PbCrF6 in Fm-3m | SCAN+rVV10 | volume 19 Å³/atom
intermetallic MnFe8Co3Pd4 in P4mm, No. 99 | PBEsol | volume 12 Å³/atom
NiAs-type PtSn in P63/mmc | PBEsol | volume 20 Å³/atom; vs experimental value: volume 19.78 Å³/atom (diffraction)
PoSe2 in R-3m, No. 166 | r2SCAN+rVV10 | volume 29 Å³/atom
GeSe in Pm-3m, No. 221 | HSE06 | volume 20 Å³/atom; vs experimental value: GeSe (Pnma): volume 22.91 Å³/atom (diffraction)
CdGaAsSe in R3m, No. 160 | vdW-DF2 | volume 29 Å³/atom
intermetallic MoZn2Cu in I4/mmm, No. 139 | PBEsol | volume 14 Å³/atom
intermetallic Sc6Ru4FeCo in P4/mmm, No. 123, uniaxially strained by +2% along [100] | r2SCAN (remark: doubtful) | volume 16 Å³/atom
MoNbS4 in P-6m2 | rev-vdW-DF2 | volume 19 Å³/atom
ZrSnSSe3 in Cm, No. 8, +1.6% (100) biaxial strain | rev-vdW-DF2 | volume 26 Å³/atom
ZrSnSi2O8 in I-4, No. 82, +1.5% (001) biaxial strain | PBEsol | volume 10 Å³/atom
ordered AlSe0.5S0.5 in R3m, No. 160 | PBEsol+D3 | volume 23 Å³/atom
intermetallic BaSrMg5Ag5 in Pmmm, No. 47 | PET-OMat-S (machine-learned potential) | volume 25 Å³/atom
C4H7I2NTe2 in Cc, No. 9 | r2SCAN | volume 18 Å³/atom
Ba2TlNbO6 in R-3 | PBEsol | volume 15 Å³/atom
intermetallic LaZr2Ru2 in I4/mmm, No. 139 | PET-OMat-S (machine-learned potential) | volume 23 Å³/atom
COSe in R3m, No. 160, +4.5% (10-10) biaxial strain | SevenNet-l3i5+D3(BJ) (machine-learned potential) | volume 28 Å³/atom
intermetallic CoRu2Au in P4/mmm, No. 123 | r2SCAN+rVV10 (remark: doubtful) | volume 14 Å³/atom
In2AlAsSb2 in F222 | PET-OMAD-S (machine-learned potential) | volume 24 Å³/atom
Cd3Pb4S3Se4 in R3m | SevenNet-0 (machine-learned potential) | volume 26 Å³/atom
intermetallic Cu3Ni2AgIn2 in R3m, No. 160 | HSE06 | volume 14 Å³/atom
HfSnO4 (hafnium tin oxide) in Pmn21, No. 31 | PBEsol | volume 12 Å³/atom
Rb2MnFeC6N6 in Fm-3m, +0.5% uniaxial strain along [111] | r2SCAN | volume 16 Å³/atom
Pb2ScBiO6 (lead scandium bismuth oxide) in Fm-3m, No. 225 | r2SCAN | volume 14 Å³/atom